First-principles data

Calculations on ThCr2Si2-type PrCo2Si2 in I4/mmm (+0.8% biaxial strain in the (001) plane) with DFT (PBE) yield a lattice constant a of 3.980 angstrom, a c-axis length of 9.701 angstrom, a ρ_calc of 6.806 g/cm3, a mean nearest-neighbour distance of 2.454 angstrom, a minimum first-shell distance around Si of 2.294 angstrom and a longest Si–neighbour distance in the first coordination sphere of 2.294 angstrom. Calculations on PdCo in Cmmm, orthorhombic (-2% [001] uniaxial strain) with DFT (PBEsol) yield a lattice constant a of 5.283 angstrom, a unit-cell edge length b of 10.61 angstrom, a c-axis length of 3.599 angstrom, a ρ_calc of 10.89 g/cm3, a mean nearest-neighbour distance of 2.520 angstrom and a minimum first-shell distance around Co of 2.495 angstrom. Calculations on CoFe3 in Cmmm, orthorhombic (-1.5% [001] uniaxial strain) with DFT (LDA) yield a lattice constant a of 2.769 angstrom, a unit-cell edge length b of 3.895 angstrom, a c-axis length of 7.680 angstrom, a ρ_calc of 9.082 g/cm3, a mean nearest-neighbour distance of 2.366 angstrom and a minimum first-shell distance around Co of 2.364 angstrom. Calculations on stannite HgCu2SiTe4 in I-42m, tetragonal (ε_biax = -1.2% in the (001) plane) with DFT (PBEsol) yield a lattice constant a of 6.028 angstrom, a c-axis length of 11.95 angstrom, a ρ_calc of 6.626 g/cm3, a mean nearest-neighbour distance of 2.571 angstrom, a minimum first-shell distance around Hg of 2.811 angstrom and a longest Hg–neighbour distance in the first coordination sphere of 2.811 angstrom. In the lab, unstrained HgCu2SiTe4 (stannite, I-42m) shows a = 6.092, c = 11.831 Å (300 K). In the lab, unstrained HgCu2SiTe4 (tetragonal, I-42m) shows a density of 6.5416 g/cm³ (calculated from X-ray cell). With DFT (PBE), we obtain for Ag2Se in I4/mmm, tetragonal (ε_biax = -1% in the (001) plane) a lattice constant a of 4.514 angstrom, a c-axis length of 6.552 angstrom, a ρ_calc of 7.331 g/cm3, a mean nearest-neighbour distance of 2.789 angstrom, a minimum first-shell distance around Ag of 2.789 angstrom and a longest Ag–neighbour distance in the first coordination sphere of 2.789 angstrom. Measurements on unstrained Ag2Se (α, orthorhombic, P212121) find a density of 8.25 g/cm³ (pycnometric). With DFT (PBEsol), we obtain for FeMnCaP2 in I-4m2, tetragonal (ε_biax = -2% in the (001) plane) a lattice constant a of 3.746 angstrom, a c-axis length of 9.874 angstrom, a ρ_calc of 5.099 g/cm3, a mean nearest-neighbour distance of 2.337 angstrom, a minimum first-shell distance around P of 2.177 angstrom and a longest P–neighbour distance in the first coordination sphere of 2.177 angstrom. Calculations on CuSi2 in I4/mcm, tetragonal with DFT (PBEsol) yield a lattice constant a of 5.765 angstrom, a c-axis length of 4.884 angstrom, a ρ_calc of 4.899 g/cm3 and a mean nearest-neighbour distance of 2.435 angstrom. Calculations on Cd3SeTe2 in P3m1, trigonal (-1.2% [0001] uniaxial strain) with DFT (LDA) yield a lattice constant a of 4.469 angstrom, a c-axis length of 10.75 angstrom, a ρ_calc of 5.995 g/cm3, a mean nearest-neighbour distance of 2.690 angstrom, a minimum first-shell distance around Se of 2.603 angstrom and a longest Se–neighbour distance in the first coordination sphere of 2.671 angstrom. With DFT (PBEsol), we obtain for Zr3HfO8 in Pmm2, orthorhombic (-1.2% [001] uniaxial strain) a lattice constant a of 3.583 angstrom, a unit-cell edge length b of 7.165 angstrom, a c-axis length of 5.102 angstrom, a ρ_calc of 7.354 g/cm3, a mean nearest-neighbour distance of 2.075 angstrom and a minimum first-shell distance around O of 2.067 angstrom. With DFT (PBE), we obtain for TiSiO4 in P2, monoclinic (ε_biax = +1.2% in the (001) plane) a lattice constant a of 5.998 angstrom, a unit-cell edge length b of 5.475 angstrom, a c-axis length of 9.323 angstrom, a ρ_calc of 2.277 g/cm3, a mean nearest-neighbour distance of 1.684 angstrom and a minimum first-shell distance around Ti of 1.811 angstrom. Calculations on wurtzite MgTe (+0.8% [0001] uniaxial strain) with DFT (PBE) yield a lattice constant a of 4.597 angstrom, a c-axis length of 7.561 angstrom, a ρ_calc of 3.646 g/cm3, a mean nearest-neighbour distance of 2.819 angstrom, a minimum first-shell distance around Te of 2.819 angstrom and a longest Te–neighbour distance in the first coordination sphere of 2.831 angstrom. Experimentally, unstrained MgTe (wurtzite, P63mc) has a = 4.53, c = 7.34 Å and a density of 3.85 g/cm³. Calculations on NbTi2TaSi4 in Pmmm (at 16 GPa) with DFT (r2SCAN) yield a lattice constant a of 3.485 angstrom, a unit-cell edge length b of 4.309 angstrom, a c-axis length of 7.387 angstrom, a ρ_calc of 7.214 g/cm3 and a mean nearest-neighbour distance of 2.519 angstrom. With DFT (PBE), we obtain for Ge3Si in P3m1, trigonal a lattice constant a of 3.998 angstrom, a c-axis length of 6.593 angstrom, a ρ_calc of 4.475 g/cm3 and a mean nearest-neighbour distance of 2.445 angstrom. Calculations on NbTaN2 in P-62m, hexagonal with DFT (PBE) yield a lattice constant a of 5.119 angstrom, a c-axis length of 5.783 angstrom, a ρ_calc of 11.46 g/cm3, a mean nearest-neighbour distance of 2.236 angstrom, a minimum first-shell distance around N of 2.235 angstrom and a longest N–neighbour distance in the first coordination sphere of 2.238 angstrom. With DFT (PBEsol), we obtain for NiCoRuSi6 in Imm2, orthorhombic a lattice constant a of 3.788 angstrom, a unit-cell edge length b of 5.529 angstrom, a c-axis length of 11.49 angstrom, a ρ_calc of 5.345 g/cm3 and a mean nearest-neighbour distance of 2.319 angstrom. With DFT (PBEsol), we obtain for AlZr4SiC2 in Pm, monoclinic (at p = 20 GPa) a lattice constant a of 4.920 angstrom, a unit-cell edge length b of 3.188 angstrom, a c-axis length of 7.418 angstrom, a ρ_calc of 6.415 g/cm3, a mean nearest-neighbour distance of 2.255 angstrom and an average Zr-site bond length (first coordination sphere) of 2.291 angstrom. Calculations on PtBrCl in Cc, monoclinic with rev-vdW-DF2 yield a lattice constant a of 12.17 angstrom, a unit-cell edge length b of 3.759 angstrom, a c-axis length of 6.826 angstrom, a ρ_calc of 6.816 g/cm3, a mean nearest-neighbour distance of 2.374 angstrom and a β angle of the conventional unit cell of 104.3 deg. With DFT (PBEsol), we obtain for NaRbCO3 in P3m1, trigonal a lattice constant a of 5.554 angstrom, a c-axis length of 7.100 angstrom, a ρ_calc of 2.950 g/cm3, a mean nearest-neighbour distance of 1.755 angstrom, a minimum first-shell distance around Na of 2.411 angstrom and a longest Na–neighbour distance in the first coordination sphere of 3.416 angstrom. With DFT (PBEsol), we obtain for Ni2Pt4Ge2Si in Amm2, orthorhombic a lattice constant a of 3.510 angstrom, a unit-cell edge length b of 11.09 angstrom, a c-axis length of 6.447 angstrom, a ρ_calc of 14.17 g/cm3, a mean nearest-neighbour distance of 2.400 angstrom and a minimum first-shell distance around Si of 2.386 angstrom. With DFT (PBEsol), we obtain for GaInSb2 in P3m1, trigonal (-1% [11-20] uniaxial strain) a lattice constant a of 4.454 angstrom, a c-axis length of 7.365 angstrom, a ρ_calc of 5.655 g/cm3, a mean nearest-neighbour distance of 2.694 angstrom, a minimum first-shell distance around Sb of 2.656 angstrom and a longest Sb–neighbour distance in the first coordination sphere of 2.821 angstrom. Calculations on GaInSe2 in P-6m2, hexagonal (ε_biax = -0.8% in the (0001) plane) with r2SCAN+D3(BJ) yield a lattice constant a of 3.850 angstrom, a c-axis length of 16.63 angstrom, a ρ_calc of 5.327 g/cm3, a mean nearest-neighbour distance of 2.533 angstrom, a minimum first-shell distance around Ga of 2.434 angstrom and a longest Ga–neighbour distance in the first coordination sphere of 2.486 angstrom. With DFT (PBE), we obtain for orthorhombic Cu3LaBa2O7 (-2% [001] uniaxial strain) a lattice constant a of 3.936 angstrom, a unit-cell edge length b of 3.997 angstrom, a c-axis length of 11.69 angstrom, a ρ_calc of 6.469 g/cm3, a mean nearest-neighbour distance of 2.132 angstrom and a minimum first-shell distance around Cu of 1.864 angstrom. Experimentally, Cu3LaBa2O7 (La-123 structure, Pmmm) has a = 3.923, c = 11.782 Å (X-ray diffraction, on the paper's own axes). Calculations on Ni2Co5Fe7 in P2/m, monoclinic (+2% [001] uniaxial strain) with DFT (PBEsol) yield a lattice constant a of 6.164 angstrom, a unit-cell edge length b of 2.749 angstrom, a c-axis length of 9.267 angstrom, a ρ_calc of 8.668 g/cm3, a mean nearest-neighbour distance of 2.410 angstrom and a minimum first-shell distance around Ni of 2.405 angstrom. Calculations on CoCdK2P2 in Cmce, orthorhombic with DFT (PBE) yield a lattice constant a of 12.09 angstrom, a unit-cell edge length b of 15.57 angstrom and a c-axis length of 6.090 angstrom. Calculations on β-InSe with PBE+D3(BJ) yield a lattice constant a of 4.033 angstrom, a c-axis length of 16.77 angstrom, a ρ_calc of 5.447 g/cm3, a mean nearest-neighbour distance of 2.661 angstrom, a minimum first-shell distance around In of 2.661 angstrom and a longest In–neighbour distance in the first coordination sphere of 2.794 angstrom. Experiment gives it a = 4, c = 16.62 Å (β, exfoliated flakes, X-ray diffraction) and a density of 5.55 g/cm³ (hexagonal). With DFT (PBE), we obtain for MoW2O9 in P4/mmm, tetragonal (at p = 7.5 GPa) a lattice constant a of 3.790 angstrom, a c-axis length of 11.37 angstrom, a ρ_calc of 6.178 g/cm3, a mean nearest-neighbour distance of 1.894 angstrom, a minimum first-shell distance around O of 1.888 angstrom and a longest O–neighbour distance in the first coordination sphere of 1.900 angstrom. Calculations on orthorhombic PdSi (ε_biax = +1.5% in the (010) plane) with DFT (PBEsol) yield a lattice constant a of 5.627 angstrom, a unit-cell edge length b of 3.358 angstrom, a c-axis length of 6.179 angstrom, a ρ_calc of 7.653 g/cm3, a mean nearest-neighbour distance of 2.444 angstrom and a minimum first-shell distance around Pd of 2.444 angstrom. In experiments on PdSi (Pnma), a = 5.65, b = 3.4, c = 6.15 Å (powder, X-ray diffraction, on the paper's own axes). In experiments on unstrained PdSi (MnP type, Pnma), the density is 7.693 g/cm³ (X-ray density). Calculations on TaNbO5 in Cm (-0.75% biaxial strain in the (001) plane) with DFT (r2SCAN) yield a lattice constant a of 8.314 angstrom, a unit-cell edge length b of 6.758 angstrom, a c-axis length of 5.490 angstrom, a ρ_calc of 4.860 g/cm3, a mean nearest-neighbour distance of 1.856 angstrom and a minimum first-shell distance around Ta of 1.829 angstrom. With DFT (PBEsol), we obtain for PdCeCd in P-62m, hexagonal a lattice constant a of 7.548 angstrom, a c-axis length of 3.968 angstrom, a ρ_calc of 9.133 g/cm3 and a mean nearest-neighbour distance of 2.869 angstrom. Measurements on PdCeCd (P-62m) find a = 7.677 Å. With DFT (r2SCAN), we obtain for In2AlP2As in P3m1 (at 1.5 GPa) a lattice constant a of 4.087 angstrom, a c-axis length of 10.05 angstrom, a ρ_calc of 4.494 g/cm3, a mean nearest-neighbour distance of 2.462 angstrom, a minimum first-shell distance around P of 2.344 angstrom and a longest P–neighbour distance in the first coordination sphere of 2.547 angstrom. With PBE+U, we obtain for NiFeCu2O4 in P2/c, monoclinic a lattice constant a of 5.995 angstrom, a unit-cell edge length b of 6.089 angstrom, a c-axis length of 5.271 angstrom and a β angle of the conventional unit cell of 107.1 deg. With DFT (PBEsol), we obtain for ZrFe2SrO6 in P4/mmm, tetragonal (at p = 12 GPa) a lattice constant a of 3.638 angstrom, a c-axis length of 7.334 angstrom, a ρ_calc of 6.611 g/cm3, a mean nearest-neighbour distance of 1.964 angstrom and a mean distance between the iron site and the 6 closest atoms of 1.841 angstrom.